According to HSE06, B$_{2}$O$_{2}$NH (space group #9) has a cell volume per atom of 6.2 Å^3/atom.

According to r²SCAN+rVV10, Tl$_{2}$Sb$_{2}$S (space group #166) has a theoretical E$_{g}$ of 0.00 eV.

At the r²SCAN+U level, Co$_{5}$O$_{8}$ (space group #12) shows a theoretical smallest direct band-gap energy E$_{g}$,dir of 1.41 eV.

According to r2SCAN, Pt$_{5}$Gd (space group #191) has a theoretical E$_{g}$ of 0.00 eV.

According to r2SCAN, ZnLa (space group #62) has a formation energy of -0.30 eV atom⁻¹. As measured, ZnLa (Pm-3m) has a formation enthalpy of -59.99 kJ/mol (powder, 298 K, solution calorimetry in liquid tin).

According to r2SCAN, Sc4In3Pb (space group Im-3m) has a cell volume per atom of 23.0 Å^3/atom.

According to r2SCAN, Eu$_{3}$LiN$_{2}$ (space group #166) has a magnetic moment of 3.45 μ_B/atom.

According to r²SCAN+rVV10, K2Ag2SnSe4 (space group P2/c) has a magnetic moment of 0.00 μ_B/atom.